Compound & Space group & Case & Functional & Remark & Result & experimental value \\
\hline
SrGeP$_{2}$O$_{8}$ & C2/m & (001) biaxial strain, ε = +2.4% & r²SCAN & - & largest P–ligand distance in the first coordination shell 1.568 angstrom; strain component in the direction normal to (001) -1.291 % & - \\
CaLa$_{3}$Au$_{2}$Si$_{2}$ & P1 & - & r²SCAN+rVV10 & doubtful: it includes the strain energy of another functional's geometry & ΔE$_{f}$ -0.77 eV per atom & - \\
Sr$_{2}$ZnAsPO$_{8}$ & R3m & - & PBEsol & - & strong-absorption edge at α = 10 × 10⁴ cm⁻¹ 4.061 eV; power reflection coefficient at 589 nm 11.40 %; n(589 nm) 2.020; optical constant k at λ = 589 nm 0.000; n(193 nm) 2.300; optical constant k at λ = 193 nm 0.653 & - \\
BrI & Cmcm & (001) biaxial strain, ε = -3% & optPBE-vdW & doubtful: it relaxed to a cell whose proportions differ from the given one's by over 8% & cell volume per atom 37.8 Å³/atom & - \\
AuCrTe$_{2}$ & Cm & - & PBEsol+DMFT & not the ground state & largest long-lived d-shell local moment in the paramagnetic state 3.583 Bohr magnetons; largest unscreened (instantaneous) d-shell local moment 3.770 Bohr magnetons & - \\
ScBiS$_{3}$ & R3c & (0001) biaxial strain, ε = +2% & SCAN+rVV10 & - & harmonic mean of the directional hole effective masses 1.027 m_0 & - \\
LiNbRhIn & F-43m & - & PBEsol & doubtful & static ε$_{r}$ 40.6 & - \\
HfZrSn$_{2}$Se$_{8}$ & P$\bar{1}$ & - & rVV10 & - & D(E) averaged from about 0.4 eV below to about 0.4 eV above E$_{F}$ 0.393 states/eV per atom & - \\
scheelite CaWO$_{4}$ & - & - & r²SCAN & - & effective mass of electrons 3.38 m_0 & - \\
CaPb$_{3}$Ge$_{2}$O$_{8}$ & C2 & uniaxial strain ∥ [010]: +0.5% & r²SCAN & - & elastic strain energy 0.127 meV/atom; longitudinal stress in uniaxial tension (+) or compression (−) 0.533 GPa & - \\
VMnFeAl & F$\bar{4}$3m & - & PBEsol & without LO-TO splitting & highest-frequency Γ mode without LO–TO splitting 386 cm-1 & - \\
Mn$_{3}$NP & Cmcm & - & MACE-MPA-0 (machine-learned potential) & - & G$_{H}$ 44.46 GPa; Young's modulus (Voigt–Reuss–Hill average) 116.1 GPa; Voigt-Reuss-Hill Poisson ratio ν$_{VRH}$ 0.305; longitudinal sound velocity v$_{l}$ (polycrystalline) 4.838 km s⁻¹; transverse sound velocity v$_{t}$ of the polycrystalline aggregate 2.561 km s⁻¹; elastic-constant Debye temperature T$_{D}$ 392.0 K & - \\
As$_{2}$Se$_{3}$ & C2/m & uniaxial strain ∥ [010]: -2% & r²SCAN+D3(BJ) & - & cell volume per atom 23.9 Å³/atom & unstrained As2Se3 (C2/m): volume 23.13 Å³/atom (diffraction) \\
AlI$_{2}$Br & C2/m & - & TPSSh & - & calculated bandgap energy 4.26 eV & - \\
Ta$_{2}$B & I4/mcm & +3% axial strain along [100] at fixed cross-section & r²SCAN-L & - & D(E) averaged from about 0.2 eV below to about 0.2 eV above E$_{F}$ 0.469 states/eV per atom & - \\
NaHoO2 & R-3m & - & LDA & - & max. atomic spin moment m$_{s}$ 3.836 Bohr magnetons & - \\
Mg$_{2}$SnSiN$_{4}$ & I$\bar{4}$ & (001) biaxial strain, ε = -1.5% & GW (G0W0 from r²SCAN) & - & calculated bandgap energy 3.79 eV & - \\
Sc$_{3}$Ru$_{2}$Pt & P4/mmm & - & MACE-MPA-0 (machine-learned potential) & without LO-TO splitting & highest-frequency Γ mode without LO–TO splitting 281 cm-1 & - \\
powellite (CaMoO$_{4}$) & - & - & r²SCAN+rVV10 & - & crystal density 4.343 g/cm³; mean nearest-neighbour distance 1.885 angstrom; lattice constant a 5.202 angstrom; c lattice constant 11.30 angstrom; mean Ca-site bond distance (CN = 4) 2.426 angstrom & density 4.35 g/cm³, a = 5.223, c = 11.43 Å (scheelite type) \\
CrTiSiC$_{3}$ & P3m1 & - & HSE06 & - & net magnetic moment μ 0.33 μB per atom & - \\
MgScInSiO6 & R3 & - & vdW-DF-cx & doubtful & harmonic mean of the directional hole effective masses 2.901 m_0 & - \\
CaLa$_{2}$SiO$_{6}$ & R$\bar{3}$ & - & HSE06 & - & C33 270.3 GPa; C44 52.70 GPa; Voigt-Reuss-Hill Poisson ratio ν$_{VRH}$ 0.329; longitudinal sound velocity v$_{l}$ (polycrystalline) 6.269 km s⁻¹; transverse sound velocity v$_{t}$ of the polycrystalline aggregate 3.163 km s⁻¹; elastic-constant Debye temperature T$_{D}$ 456.9 K & - \\
InAl$_{3}$BP$_{5}$ & Cm & - & MACE-MPA-0 (machine-learned potential) & - & G$_{H}$ 39.13 GPa; Young's modulus (Voigt–Reuss–Hill average) 102.1 GPa; Voigt-Reuss-Hill Poisson ratio ν$_{VRH}$ 0.304; H$_{V}$ (empirical estimate) 5.908 GPa; longitudinal sound velocity v$_{l}$ (polycrystalline) 6.777 km s⁻¹; transverse sound velocity v$_{t}$ of the polycrystalline aggregate 3.593 km s⁻¹ & - \\
LiAgHgSiTe4 & Pc & - & PBEsol & - & effective mass of electrons 0.11 m_0 & - \\
SrPdAs & P$\bar{6}$m2 & - & SOGGA & - & cell volume per atom 22.9 Å³/atom & - \\
CoB & Pnma & (100) biaxial strain, ε = +1.5% & TM & - & power reflection coefficient at 589 nm 60.41 %; n(589 nm) 2.844; optical constant k at λ = 589 nm 3.736; n(193 nm) 2.065; optical constant k at λ = 193 nm 1.949 & - \\
Ca$_{2}$ReO$_{4}$ & I4/mmm & with the lattice vectors of Ca$_{2}$MnO$_{4}$ & r²SCAN & doubtful & calculated bandgap energy 0.00 eV & - \\
CaCo5 & P6/mmm & - & SCAN & - & net magnetic moment μ 1.46 μB per atom & - \\
Sc$_{3}$Cu$_{2}$Hg & P4/mmm & - & HSE06 & - & ΔE$_{f}$ -0.37 eV per atom & - \\
1T-TaS2 & P-3m1 & - & LDA & - & D(E) averaged from about 0.2 eV below to about 0.2 eV above E$_{F}$ 0.533 states/eV per atom; ⟨v$_{F}$⟩ 5.017 10⁵ m/s & - \\
CuCoSnSe$_{4}$ & Imma & (001) biaxial strain, ε = +3% & AM05 & - & D(E) averaged from about 0.4 eV below to about 0.4 eV above E$_{F}$ 0.444 states/eV per atom & - \\
Ni$_{2}$AgCu$_{2}$Al$_{5}$ & C2/m & - & SevenNet-0 (machine-learned potential) & - & lowest zone-center optical phonon frequency (negative if imaginary) 57.39 cm-1 & - \\